First-principles data

Measurements on Fe2MoB4 (Immm) find a = 2.987, b = 3.097, c = 12.75 Å (single crystal, 293 K, single-crystal X-ray diffraction, on the paper's own axes). r2SCAN gives Fe2MoB4 in #71 a lattice parameter along the a axis of 3.003 Å, a b lattice parameter of 3.044 Å, a lattice parameter c of 12.66 Å, a density ρ of 7.196 g/cm^3, an avg. NN distance rNN of 1.950 Å and a smallest first-neighbour distance of molybdenum of 2.327 Å.
HSE06 predicts that Ti2TaMoC3 in P-1 (P-1 order with 80% unlike pairs) (remark: doubtful: it includes the strain energy of another functional's geometry) has a ΔEf of -0.74 eV atom⁻¹.
rev-vdW-DF2 gives C6H6AlIO2 in #2 (remark: doubtful) a conduction-band effective mass of 4.85 m_0.
AM05 gives ZnAuY4 in #123 a DOS within ~0.2 eV of EF of 1.402 states/eV per atom.
WC gives Pt6ZnMg in #225 (-2.4% biaxial strain parallel to (111)) a DOS within ~0.2 eV of EF of 0.852 states/eV per atom.
PET-OMAD-S (machine-learned potential) predicts that Ga6Au3Pd in #156 (under 4 GPa pressure) has an atomic volume of 17.4 A^3/atom.
r2SCAN gives Ge3Si4C3 in #160 (+4.5% [11-20] uniaxial strain, lateral dimensions fixed) an avg. NN distance rNN of 1.997 Å, a smallest first-neighbour distance of silicon of 1.893 Å and a longest Si–neighbour distance in the first coordination sphere of 2.418 Å.
revTPSS predicts that BaSrCo2O6 in P-6m2 (remark: doubtful: it includes the strain energy of another functional's geometry) has a total energy with respect to the P4/mmm structure of -147.8 meV/atom.